Computed values

orthorhombic CuCoTi in Cmcm, No. 63
functional: optB88-vdW
calculated E_gap: 0.00 eV

NbC in P-6m2
functional: mBEEF
calculated E_gap: 0.00 eV
lab value: NbC (Fm-3m): band gap = 0 eV (a metal, no gap)

orthorhombic ordered YSn0.5Ge0.5 in Amm2, No. 38, (1,1) superlattice
functional: HISS
calculated E_gap: 0.00 eV

cubic AlCoBe4 in F-43m, No. 216
functional: LMBJ
calculated E_gap: 0.29 eV